First-principles data

[r2SCAN+rVV10] HfTe5 (Cmcm): calculated band gap = 0.00 eV; vs experiment: band gap = 0.01 eV (single crystal, 4.2 K, magneto-infrared Landau level spectroscopy)
[r2SCAN meta-GGA] Ba2Hf3Nb4O18 (P2_1/c): calculated band gap = 3.87 eV
[HSE06 hybrid DFT] Tl2TeS4 (P21/c): calculated band gap = 1.38 eV
[HSE06 hybrid DFT] O12Ra3SrTi4 (I4mm): calculated band gap = 3.35 eV
[HSE06 hybrid DFT] BiTeS (C2/m): calculated band gap = 0.08 eV
[DD-r2SCANH with spin-orbit coupling] HOY (R-3m): calculated band gap = 4.96 eV; vs experiment: HOY (fcc): optical gap = 3.6 eV (film, direct allowed transitions, approximate value)
[HSE06 hybrid DFT] hafnon (HfO4Si): calculated band gap = 7.28 eV; vs experiment: HfO4Si (amorphous): band gap = 6.0 eV
[HSE06 hybrid DFT] BaO2Pb (C2/c): calculated band gap = 2.50 eV
[HSE06 hybrid DFT] CsAgTe (Pmma): calculated band gap = 2.19 eV
[r2SCAN+U] Ba16Co15O48V (P-1): calculated band gap = 0.51 eV
[HSE06 hybrid DFT] Cl4MgRb2 (I4/mmm): calculated band gap = 6.24 eV
[DD-r2SCANH with spin-orbit coupling] MgGeTeO6 (P-31c): calculated band gap = 6.51 eV
[DD-RSH-CAM with spin-orbit coupling] Sn2(BF4)F3 (P21/c): calculated band gap = 7.46 eV
[r2SCAN meta-GGA] Ca5Ge3H (I4/mcm): calculated band gap = 0.00 eV
[r2SCANh] Ga24In7N32Pb (P-43m): calculated band gap = 0.00 eV
[evGW0] Bi2GeTe4 (R-3m): calculated band gap = 0.98 eV; vs experiment: band gap = 0.23 eV
[HSE06 hybrid DFT] Al24FeO48Y7 (C2): calculated band gap = 3.31 eV
[HSE06 hybrid DFT] GeO6Ti2 (P-31m): calculated band gap = 2.80 eV
[DD-RSH-CAM with spin-orbit coupling] Al3N4Y (Cm): calculated band gap = 4.24 eV
[HSE06 hybrid DFT] Cs2BaNb2O7 (Fmm2): calculated band gap = 3.62 eV
[HSEsol] Cs16SrHg7I8Br24 (Cm): calculated band gap = 3.55 eV
[DD-r2SCANH with spin-orbit coupling] AlCsO2 (Fd-3m): calculated band gap = 8.12 eV
[r2SCAN meta-GGA] ilmenite-type GeMnO3 (R-3): calculated band gap = 2.06 eV
[G0W0 with spin-orbit coupling] ordered Mg0.5Cd0.5Te (P-4m2): calculated band gap = 2.59 eV